{"compound": "zirconium tin carbide Zr3SnC", "space_group": "Cmcm", "system": "(010) surface", "method": "r2SCAN", "work function φ [eV]": 4.71}
{"compound": "Th2CeB6C3", "space_group": "R-3m", "method": "r2SCAN", "formation energy from the elements [eV atom⁻¹]": -0.59}
{"compound": "Sr3ZnGa8Se16O48", "space_group": "P1", "method": "HSE06", "computed band gap with SOC [eV]": 5.51, "mass density [g/cm³]": 4.60, "signed distance to the hull of all other phases (positive above) [meV/atom]": 14}
{"compound": "La2NiTiO6", "space_group": "P21/c", "lab value": "ordered moment 2.05 μB (for Ni, 1.5 K, neutron powder diffraction)", "method": "r2SCAN+U+rVV10", "largest atom-resolved magnetic moment [μB]": 1.69, "magnetisation μ_0M [T]": 0.00, "magnetic energy difference ΔE = E_other − E_FM (lowest-energy other order) [meV per magnetic atom]": -6}
{"compound": "AlBiTeO6", "space_group": "P-31c", "method": "HSE06", "magnetic moment per atom [μB per atom]": 0.00}
{"compound": "silver zinc indium telluride AgZnInTe3", "space_group": "Cm", "method": "r2SCAN", "V/N [Å3/atom]": 32.2}
{"compound": "cobalt ruthenium boride CoRu2B2", "space_group": "P4/mbm", "method": "r2SCAN", "mass density [g/cm³]": 9.75, "signed distance to the hull of all other phases (positive above) [meV/atom]": 103, "E_coh [eV atom⁻¹]": 6.10, "Fermi-level density of states [per eV per atom]": 0.52}
{"compound": "Mg4Cu8Ge4SbTe15", "space_group": "Cm", "method": "HSEsol", "mass density [g/cm³]": 5.50, "signed distance to the hull of all other phases (positive above) [meV/atom]": 42}